DFT (LDA) run on monoclinic Hf2ZrTiSi8 (Pm), neutral antisite titanium on the hafnium sublattice (TiHf) (site 2 of 2), 24-atom supercell finished: mean outward displacement of first-shell atoms from the defect site = -0.041 Å, maximum host-atom displacement Δr_max = 0.054 Å
DFT (LDA) run on rhombohedral Al2O3 (alumina) (R3m), (11-20) face, slab thickness = 6.0 Å finished: EA = 2.87 eV; vs lab value: Al2O3 (phase not stated): electron affinity = 1 eV
DFT (PBEsol) run on monoclinic SiO2 (silica) (C2), substitutional gallium impurity at the silicon site (GaSi) (site 2 of 3), substituted fraction x = 1/8 finished: total spin magnetic moment of the cell = 1 μB, largest local magnetic moment (spin contribution) = 0.170 μB
DFT (PBE) run on tetragonal Li2HgI4 (P-42m) finished: harmonic mean of the directional hole effective masses = 0.744 m_e, shear modulus (VRH average) = 4.75 GPa, Hill-averaged Young's modulus = 12.33 GPa, elastic modulus C11 = 13.66 GPa, elastic modulus C12 = 6.80 GPa, elastic modulus C13 = 9.05 GPa
DFT (r2SCAN) run on trigonal SnGe4C (P3m1), substitutional gallium impurity at the tin site (GaSn), substituted fraction x = 1/4 finished: substitution energy E_sub = -0.83 eV
DFT (PBEsol) run on LiSnSb (Cmc21), (100) surface, 4.3 Å film finished: work function φ = 3.80 eV
DFT (r2SCAN) run on monoclinic Co7AuIn4 (P2/m), substitutional zinc impurity at the indium site (ZnIn) (next to 1 Au, 10 Co and 3 In), substituted fraction x = 1/8 finished: N(E) within ~0.4 eV of E_F = 0.645 states/eV per atom, degree of spin polarisation around E_F = -52.16 %, total spin magnetic moment of the cell = 22.09 μB, largest local magnetic moment (spin contribution) = 2.189 μB
DFT (LDA) run on hexagonal NbSe2 (niobium diselenide) (P63/mmc), two-dimensional (2D) nanosheet, layer count 4 finished: N(E) within ~0.2 eV of E_F = 0.680 states/eV per atom
DFT (LDA) run on tetragonal Ni4CuAl5 (P4/m) finished: N(E) within ~0.4 eV of E_F = 0.364 states/eV per atom
PBE+D3(BJ) run on monoclinic Sn4S5TeSe2 (Pm) finished: N(E) within ~0.4 eV of E_F = 0.131 states/eV per atom, energy of mixing ΔE_mix (reference states: Sn4S5Se3 and Sn4S5Te3, both in space group Pm) = 2.920 meV/atom
AM05 run on (11-20)-oriented trigonal In3PAs2 surface (P3m1), slab thickness = 8.6 Å finished: EA = 3.88 eV
PBE0 run on M'-yttrium tantalate finished: calculated maximum gap around the Fermi energy = 6.380 eV, calculated HOMO-LUMO gap = 6.380 eV; vs lab value: optical gap = 5.1 eV (at an unstated temperature, from absorption and luminescence, on a powder)
DFT (PBE) run on (110)-oriented rock-salt hafnium carbide surface, slab thickness = 4.9 Å finished: work function φ = 3.66 eV; vs lab value: HfC (Fm-3m): work function = 4.63 eV
DFT (PBEsol) run on CaSi (calcium monosilicide), (001)-oriented slab, ~10 Å thick, outermost Ca replaced by Ba finished: work function φ = 2.19 eV
WC run on Au (gold), (111) face, slab thickness = 21.2 Å finished: work function φ = 5.30 eV; vs lab value: work function = 5.5 eV ((111) face, two-photon photoemission)
DFT (PBE) run on WMoS4 (P-6m2), Nb substituting for Mo, 1 in 4 (remark: doubtful: it includes the strain energy of another functional's geometry) finished: substitution energy E_sub = -0.52 eV
DFT (r2SCAN) run on (100)-oriented tetragonal GeSi5 surface (I-4m2), H-passivated thin film, t = 5.8 Å finished: VBM depth below vacuum = 4.95 eV
r2SCANh run on rock-salt barium sulfide, neutral oxygen interstitial (O_i), 32-atom supercell finished: calculated maximum gap around the Fermi energy = 3.201 eV, calculated HOMO-LUMO gap = 3.201 eV; vs lab value: undoped BaS (Fm-3m): band gap = 4.0 eV
DFT (PBE) run on cotunnite (PbCl2) (Pnma), (010) surface, 9.0 Å film finished: calculated minimum direct band gap = 3.529 eV; vs lab value: bulk PbCl2 (orthorhombic, Pnma): band gap = 4.86 eV (5 K, from n=1 and n=2 excitons, assumed hydrogenic, exciton series)
DFT (PBE) run on Si5C (P3m1), N substituting for C, 1 in 4 finished: N(E) within ~0.4 eV of E_F = 0.151 states/eV per atom
DFT (PBEsol) run on ZrTaS4, neutral antisite sulfur on the tantalum sublattice (STa) in a sheet, pure-element reservoirs, 36-atom supercell finished: E_form = 4.51 eV
hybrid DFT (HSE06) run on rhombohedral Hg2Zn2Se2TeS (R3m) finished: calculated minimum direct band gap = 0.666 eV
DFT (PBE) run on IrCo2 (Immm), neutral Ir vacancy, under +4.5% of biaxial strain in the (010) plane, 24-atom cell finished: mean outward displacement of first-shell atoms from the defect site = -0.023 Å, maximum host-atom displacement Δr_max = 0.101 Å
DFT (PBE) run on (110)-oriented α-zinc chloride surface, slab thickness = 10.3 Å finished: VBM depth below vacuum = 7.71 eV
DFT (PBEsol) run on Heusler FeCo2Si, neutral antisite iron on the silicon sublattice (FeSi), 32-atom supercell finished: mean outward displacement of first-shell atoms from the defect site = 0.056 Å, maximum host-atom displacement Δr_max = 0.061 Å
PET-OMat-S (machine-learned potential) run on orthorhombic InGa2N3 (Cmc21), substitutional aluminum impurity at the indium site (AlIn), substituted fraction x = 1/4 finished: substitution energy E_sub = -2.81 eV
vdW-DF run on rhombohedral InGaS2 (R3m), two-dimensional (2D) nanosheet, layer count 2 (remark: doubtful) finished: VBM depth below vacuum = 6.41 eV
DFT (LDA) run on Cu3Au-type MnZn3 (remark: not the ground state) finished: magnetic moment per atom = 0.68 Bohr magnetons per atom
rSCAN run on 3R-molybdenum disulfide, two-dimensional (2D) nanosheet, layer count 2 (remark: doubtful) finished: VBM depth below vacuum = 5.74 eV; vs lab value: MoS2 (2H monolayer, P63/mmc): ionisation energy = 6.02 eV (monolayer, UPS)
DFT (LDA) run on alpha-tin monoxide, two-dimensional (2D) nanosheet, layer count 3 finished: VBM depth below vacuum = 4.61 eV; vs lab value: SnO (P4/nmm): ionisation energy = 4.65 eV (film, p-type, measured in air, photoelectron spectroscopy in air)
DFT (r2SCAN) run on β-cobalt aluminide finished: compression modulus = 199 GPa; vs lab value: bulk modulus = 162 GPa (CsCl type)
SevenNet-l3i5 (machine-learned potential) run on tetragonal Ba2HfZrO6 (P4/mmm), neutral lithium interstitial (Li_i), pure-element reservoirs, 30-atom supercell finished: E_form = 1.14 eV